First-principles data

Q: What does GGA-PBEsol give for HfMoN2 (No. 187)?
A: The density of electronic states g(E) within roughly 0.2 eV on either side of the Fermi level is 0.446 states/eV per atom and the mean Fermi velocity ⟨vF⟩ is 4.794 10⁵ m/s.

Task: estimate the GGA-PBEsol result for Hf4NbN5 (No. 139).
Answer: density of electronic states g(E) within roughly 0.2 eV on either side of the Fermi level 0.286 states/eV per atom

Q: What does PW91 give for GaTe (Pm-3m) (remark: doubtful)?
A: The density of electronic states g(E) within roughly 0.2 eV on either side of the Fermi level is 0.601 states/eV per atom.

Experimentally, Al (Fm-3m) has a shear modulus of 27 GPa (291 K), a Young's modulus of 70 GPa (bulk), a C11 of 107 GPa (fcc, single crystal) and a C12 of 61 GPa (face-centred cubic, literature experiment).
Q: What does GGA-PBEsol give for face-centered cubic Al?
A: The density of electronic states g(E) within roughly 0.2 eV on either side of the Fermi level is 0.391 states/eV per atom, the mean Fermi velocity ⟨vF⟩ is 14.95 10⁵ m/s, the polycrystalline shear modulus in the Voigt-Reuss-Hill approximation is 34.73 GPa, the modulus of elasticity (Hill average) is 91.45 GPa, the stiffness matrix element C11 is 122.2 GPa and the stiffness matrix element C12 is 63.49 GPa.

Task: estimate the GGA-PBE result for RuNiAl2 (No. 123) (ε = -1.5% along [100], all other strain components zero).
Answer: density of electronic states g(E) within roughly 0.2 eV on either side of the Fermi level 0.344 states/eV per atom and mean Fermi velocity ⟨vF⟩ 5.360 10⁵ m/s

Task: estimate the GGA-PBEsol result for Cd2SnSiO6 (No. 225).
Answer: density of electronic states g(E) within roughly 0.2 eV on either side of the Fermi level 0.015 states/eV per atom

Task: estimate the GGA-PBE result for ZrN (P63/mmc) (remark: doubtful).
Answer: density of electronic states g(E) within roughly 0.2 eV on either side of the Fermi level 0.298 states/eV per atom and mean Fermi velocity ⟨vF⟩ 5.856 10⁵ m/s

Task: estimate the WC result for CsCl-type ScRu (at 16 GPa).
Answer: density of electronic states g(E) within roughly 0.2 eV on either side of the Fermi level 0.755 states/eV per atom and mean Fermi velocity ⟨vF⟩ 5.970 10⁵ m/s